DFT results

crystal; space group; case; experiment; functional; remark; result
SiGe(10-10) slab; R-3m, no. 166; 4.6 Å film, hydrogen-capped; -; PBE; -; E_vac − E_VBM 5.09 eV
ZnMgO2(11-20) slab; R3m, no. 160; 9.8 Å film; -; PBE0@PBE; -; E_vac − E_VBM 7.41 eV
WSSe; R3m, no. 160; nanosheet, 4 layers; -; PBE+D3(BJ); doubtful; workfunction 5.57 eV
TiHfN2(001) slab; Pmmn, no. 59; 15.8 Å film; -; PBE; -; "mean nearest-neighbor separation 2.177 Å; film thickness measured between the outermost atomic centers 14.48 Å; minimum nearest-neighbour distance 2.153 Å"
Cu3Sn; -; (0001) film, about 9 Å thick; -; PW91; -; electronic DOS in a window of about ±0.2 eV centered on the Fermi energy 0.282 states/eV per atom
normal spinel TiMg2O4; Fd-3m, no. 227; point defect Mg_Ti⁰, 28-atom cell, from the pure elements; -; SevenNet-0+D3(BJ) (machine-learned potential); -; defect formation enthalpy ΔHf 6.77 eV
InGaSe2; -; sheet; -; HSE03; doubtful; electron affinity (EA) 3.45 eV
ZnCuSe2; R3m, no. 160; point defect P_Se (next to 3 Cu and 1 Zn), 12.5% P; -; PBEsol; -; electronic DOS in a window of about ±0.4 eV centered on the Fermi energy 0.486 states/eV per atom
BiLaO2I2; P4mm, no. 99; nanosheet, 1 layer; -; HSE06@PBE; doubtful; electron affinity (EA) 4.51 eV
Nb5TaO15; P1, no. 1; -; -; PBEsol; -; "hole effective mass (harmonic mean over directions) 2.036 m0; enthalpy of mixing ΔH_mix from the Cm end members Ta2O5 and Nb2O5 -1.889 meV atom⁻¹"
Ge2SiN4; Cc, no. 9; point defect Si_Ge⁰ (site 2 of 2), 28-atom cell; -; r2SCAN; -; "calculated widest DOS gap near the Fermi level EF 3.184 eV; calculated energy gap between occupied and unoccupied states 3.184 eV"
GaIn2PAs2; P3m1, no. 156; -; -; PBE; without LO-TO splitting; highest optical phonon frequency at Γ 301 cm^-1
H2CdO2; P-3m1; -; H2CdO2 (P-3m1): band gap 4.45 eV (nanostructure, 40 nm, optical absorption); LDA; -; calculated electronic band gap 1.54 eV
MoNbN2(11-20) slab; P-6m2, no. 187; 8.8 Å film; -; PBEsol; -; workfunction 4.19 eV
ZrHfCN; P4/mmm, no. 123; -; -; PBE; doubtful: it includes the strain energy of another functional's geometry; formation energy from the elements -1.50 eV/atom
Ti2MoAl; Fm-3m; -; -; PW91; -; "electronic DOS in a window of about ±0.2 eV centered on the Fermi energy 0.706 states/eV per atom; mean carrier speed at the Fermi energy 3.149 10⁵ m/s"